Computed values

Compound & Space group & System & Functional & Remark & Result & lab value \\
\hline
MgCoO$_{2}$ & Cm & -1% (100) biaxial strain & PBE & doubtful & calculated bandgap energy 0.64 eV & - \\
Cd2Sn2S3Se & Cm & - & LDA & - & enthalpy of formation -0.58 eV per atom & - \\
ordered W$_{0.75}$Mo$_{0.25}$S$_{3}$ & P4mm & - & PET-MAD-S 1.6 (machine-learned potential) & - & lowest zone-center optical phonon frequency (negative if imaginary) -90.49 cm^-1 & - \\
ordered MoS$_{0.5}$SeTe$_{0.5}$ & P2$_{1}$/m & -1.2% (001) biaxial strain & LAK & - & calculated minimum direct band gap 1.377 eV & - \\
RhNi$_{2}$Cu$_{2}$ & I4/mmm & lattice fixed to that of CoNi$_{2}$Cu$_{2}$ & vdW-DF-C09 & - & net spin moment 0.23 μB/atom & - \\
Al2AsP & P3m1 & - & LDA & - & calculated bandgap energy 1.67 eV & - \\
2H-BaMnO$_{3}$ & P6$_{3}$/mmc & P = 1.5 GPa & PET-OMat-S+D3(BJ) (machine-learned potential) & not the ground state & atomic volume 13.8 Å^3/atom & BaMnO3 (P63/mmc) at ambient pressure: volume 13.54 Å³/atom (diffraction) \\
Cu & Fm-3m & - & revPBE & - & atomic volume 12.3 Å^3/atom & volume 11.83 Å³/atom (diffraction) \\
cubic perovskite SrZrO$_{3}$ & - & P = 7.5 GPa & PW91 & - & calculated minimum direct band gap 3.684 eV & - \\
VNbCN & P3m1 & -1.5% biaxial strain in the (11-20) plane & PW91 & - & DOS near E$_{F}$ (about ±0.2 eV) 0.531 states/eV per atom; mean magnitude of the group velocity on the Fermi surface 3.509 10⁵ m/s & - \\
La2ScTa & Pmm2 & on the lattice of La2ScV & PBE & - & DOS near E$_{F}$ (about ±0.2 eV) 1.448 states/eV per atom; mean magnitude of the group velocity on the Fermi surface 2.303 10⁵ m/s & - \\
Sn$_{3}$SeTe$_{2}$ & P$\bar{3}$m1 & - & PBEsol & without LO-TO splitting & highest optical phonon frequency at Γ 142 cm^-1 & - \\
MgCd$_{4}$ZnTe$_{6}$ & Cm & - & LDA & - & CBM effective mass 0.07 m₀ & - \\
Ti$_{3}$MoS$_{7}$Se & P3m1 & - & PBE+D3(BJ) & - & calculated bandgap energy 0.00 eV & - \\
rock-salt RbBr & Fm-3m & - & LDA & - & CBM effective mass 0.35 m₀ & - \\
Ba$_{2}$ZrSnO$_{6}$ & P4/mmm & - & MACE-MPA-0 (machine-learned potential) & - & atomic volume 15.0 Å^3/atom & - \\